First-principles data

When Ga3Cu2Ca (P6/mmm, #191) is calculated with DFT-r2SCAN, the density is 6.30 g/cm3, the energy relative to competing phases is 18 meV per atom, the cohesive energy of the solid is 3.41 eV atom⁻¹ and the density of states at the Fermi level is 0.24 per eV per atom.
We ran DFT-r2SCAN on CoTa5 (Cmmm, #65) and found that its bulk modulus is 202 GPa.
We ran HSEsol on SnTi7Ba16Se32 (Cm, #8) and found that its net magnetic moment μ is 0.00 Bohr magnetons per atom.
We ran r²SCAN, from the Fermi surface on AgNiSc2 (P4/mmm, #123) and found that its direction-averaged plasma frequency is 5.43 eV.
We ran DFT-r2SCAN on Nb2HfC3 (P-3m1, #164) and found that its V/N is 11.6 Å³ per atom.
We ran r²SCAN+rVV10 on BiPt2Te3 (P-3m1) and found that its net magnetic moment μ is 0.00 Bohr magnetons per atom.
When WUO5 (P2221, #17) is calculated with DFT-r2SCAN, the V/N is 14.2 Å³ per atom.
We ran DFT-r2SCAN on the (10-1) surface of TlSnS3 (P-1) and found that its E_surf is 0.23 J m-2.
When a neutral N vacancy in La3Co2B2N3 (I4/mmm) (N-rich) is calculated with DFT-r2SCAN, the formation energy is 2.30 eV.
We ran r²SCAN+rVV10 on the (0001) surface of MoTe2 (P63/mmc) and found that its χ (semilocal DFT) is 4.08 eV and its depth of the valence band maximum below the vacuum level in semilocal DFT is 4.70 eV. As measured, it has an ionisation energy of 4.9 eV ((0001) face, photoemission). As measured, MoTe2 (P63/mmc) has an electron affinity of 4.14 eV (film, 5.6 nm, UPS valence edge combined with the Tauc gap).
When an O self-interstitial in triclinic strontium pyrovanadate is calculated with DFT-r2SCAN, the binding energy Eb of one inserted O atom is -0.72 eV, the change in cell volume induced by one extra oxygen atom is 6.2 Å3 and the O-induced change in net cell magnetic moment (one atom added) is 0.00 μB.
When PdNa2S2 (Cmc21, #36) is calculated with r²SCAN+rVV10, the computed Eg is 1.18 eV.